DFT results

Q: What does r2SCAN+rVV10 give for InGaP2S8 (space group P222) (remark: without LO-TO splitting)?
A: The top zone-centre optical mode is 561 cm⁻¹.

Task: estimate the r2SCAN+rVV10 result for Ag3BiTe3 (space group R-3) (remark: without LO-TO splitting).
Answer: top zone-centre optical mode 138 cm⁻¹

Q: What does r²SCAN give for SrLaAuS3 (space group Cmcm) (remark: has imaginary modes; without LO-TO splitting)?
A: The top zone-centre optical mode is 283 cm⁻¹.

Task: estimate the r²SCAN result for hambergite (Be2(BO3)(OH)) (remark: without LO-TO splitting).
Answer: top zone-centre optical mode 3600 cm⁻¹

Task: estimate the r²SCAN result for wadsleyite (magnesium orthosilicate) (remark: without LO-TO splitting).
Answer: top zone-centre optical mode 945 cm⁻¹
Measurements on Mg2SiO4 (spinel, Fd-3m) find a highest zone-centre phonon of 837 cm⁻¹ (powder, micro-Raman).

Task: estimate the r2SCAN+rVV10 result for TaNSe (space group R-3m) (remark: without LO-TO splitting).
Answer: top zone-centre optical mode 609 cm⁻¹

Task: estimate the r²SCAN result for MgAgSb (space group I-4c2) (remark: without LO-TO splitting).
Answer: top zone-centre optical mode 246 cm⁻¹

Task: estimate the r²SCAN result for Ir7Si (space group Fm-3m) (remark: has imaginary modes; without LO-TO splitting).
Answer: top zone-centre optical mode 225 cm⁻¹

Q: What does r²SCAN give for wurtzite-derived beryllium silicon nitride (remark: without LO-TO splitting)?
A: The top zone-centre optical mode is 953 cm⁻¹.

Q: What does r2SCAN+rVV10 give for RbPSe2S (space group Immm) (remark: without LO-TO splitting)?
A: The top zone-centre optical mode is 519 cm⁻¹.

Task: estimate the r2SCAN+rVV10 result for americium oxybromide (space group P4/nmm) (remark: without LO-TO splitting).
Answer: top zone-centre optical mode 430 cm⁻¹

Task: estimate the r²SCAN result for Sr2CuO2Cl2 (space group I4/mmm) (remark: without LO-TO splitting).
Answer: top zone-centre optical mode 510 cm⁻¹
Experiment gives it a highest zone-centre phonon of 512 cm⁻¹ (infrared).

Q: What does r2SCAN+rVV10 give for olivine-type Mg2SnSe4 (remark: without LO-TO splitting)?
A: The top zone-centre optical mode is 309 cm⁻¹.

Task: estimate the r²SCAN result for Ba3Bi2ZnO9 (space group P-3m1) (remark: has imaginary modes; without LO-TO splitting).
Answer: top zone-centre optical mode 622 cm⁻¹

Q: What does r²SCAN give for GeSi64 (space group P-43m) (remark: without LO-TO splitting)?
A: The top zone-centre optical mode is 504 cm⁻¹.

Task: estimate the r2SCAN+rVV10 result for stibnite antimony trisulfide (remark: without LO-TO splitting).
Answer: top zone-centre optical mode 344 cm⁻¹

Task: estimate the r2SCAN+rVV10 result for cesium guanidinate (space group Pnma) (remark: without LO-TO splitting).
Answer: top zone-centre optical mode 3444 cm⁻¹

Task: estimate the r2SCAN+rVV10 result for BaLa2Ge2S8 (space group Cc) (remark: without LO-TO splitting).
Answer: top zone-centre optical mode 414 cm⁻¹

Q: What does r²SCAN give for CsZr2(AsO4)3 (space group R-3c) (remark: without LO-TO splitting)?
A: The top zone-centre optical mode is 1005 cm⁻¹.

Q: What does r²SCAN give for Hf3Si2 (space group P4/mbm) (remark: without LO-TO splitting)?
A: The top zone-centre optical mode is 418 cm⁻¹.

Task: estimate the r²SCAN result for Li4SeO5 (space group C2/c) (remark: without LO-TO splitting).
Answer: top zone-centre optical mode 796 cm⁻¹

Q: What does r2SCAN+U give for Mg2MnTaO6 (space group P1) (remark: without LO-TO splitting)?
A: The top zone-centre optical mode is 787 cm⁻¹.

Task: estimate the r²SCAN result for ZnTa2N4 (space group Fd-3m) (remark: has imaginary modes; without LO-TO splitting).
Answer: top zone-centre optical mode 758 cm⁻¹

Task: estimate the r2SCAN+U result for PbFe2(AsO4)2(OH)2 (space group C2/m) (remark: without LO-TO splitting).
Answer: top zone-centre optical mode 3450 cm⁻¹

Q: What does r²SCAN give for Y2WO6 (space group P42/mnm) (remark: without LO-TO splitting)?
A: The top zone-centre optical mode is 842 cm⁻¹.

Q: What does r²SCAN give for PtTiO4 (space group I4_1md) (remark: without LO-TO splitting)?
A: The top zone-centre optical mode is 772 cm⁻¹.

Q: What does r²SCAN give for Ca4P2O (space group I4/mmm) (remark: without LO-TO splitting)?
A: The top zone-centre optical mode is 461 cm⁻¹.

Task: estimate the r2SCAN+rVV10 result for Rb2Pb3I8 (space group C2/m) (remark: without LO-TO splitting).
Answer: top zone-centre optical mode 110 cm⁻¹

Task: estimate the r2SCAN+rVV10 result for NaOH·H2O (space group Pbca) (remark: without LO-TO splitting).
Answer: top zone-centre optical mode 3700 cm⁻¹

Q: What does r²SCAN give for SrAg5 (space group P6/mmm) (remark: without LO-TO splitting)?
A: The top zone-centre optical mode is 183 cm⁻¹.

Task: estimate the r2SCAN+rVV10 result for BaAl2Te4 (space group P4/nbm) (remark: without LO-TO splitting).
Answer: top zone-centre optical mode 365 cm⁻¹

Task: estimate the r2SCAN+rVV10 result for BaAg2SiSe4 (space group I222) (remark: without LO-TO splitting).
Answer: top zone-centre optical mode 415 cm⁻¹